DFT results

The (100) surface of In5P2As2Sb [Imm2] (4.4 Å film) was studied in PBE+D3(BJ), where its ionization potential equals 5.07 eV.
The (0001) surface of ilmenite-type LiNbO$_{3}$ (14.2 Å film) was studied in DFT-LDA, where its ionization potential equals 7.06 eV.
Within DFT (PBEsol), the (11-20) surface of CdSiNSb [P3m1] (5.9 Å film) is found to have an ionization potential of 4.92 eV.
The (110) surface of zinc-blende GaSb [F-43m] (4.4 Å film) was studied in r2SCAN+D4, where its ionization potential equals 4.99 eV. As measured, it has an ionisation energy of 4.91 eV ((110) face).
Within rev-vdW-DF2, an isolated sheet of Ge$_{2}$SSe [Pmc2$_{1}$] (2 layers) (remark: doubtful) is found to have an ionization potential of 4.80 eV. When Ge2SSe (alloy, Pnma) is measured, the ionisation energy is 5.6 eV (XPS).
The (10-10) surface of InGaAlAs$_{3}$ [P6$_{3}$mc] (3.5 Å film) was studied in DFT (PBEsol), where its ionization potential equals 5.14 eV.
The (100) surface of Na5Cl3I2 [C2/m] (18.4 Å film) was studied in DFT (PBE), where its ionization potential equals 6.57 eV.
Within DFT (PBE), the (11-20) surface of PbSiC$_{2}$ [P6$_{3}$mc] (5.1 Å film) is found to have an ionization potential of 4.47 eV.
An isolated sheet of In$_{4}$BrCl$_{3}$ was studied in BLYP (remark: doubtful), where its ionization potential equals 5.00 eV.
Within DFT-LDA, an isolated sheet of TlF-I [P4/nmm] (4 layers) is found to have an ionization potential of 5.91 eV.
Within DFT (PBEsol), the (110) surface of Hg$_{2}$SeTe [Pmc2$_{1}$] (11.6 Å film) is found to have an ionization potential of 5.08 eV.
The (100) surface of CaZnBiF [P4/nmm] (4.2 Å film) was studied in r2SCAN meta-GGA, where its ionization potential equals 3.15 eV.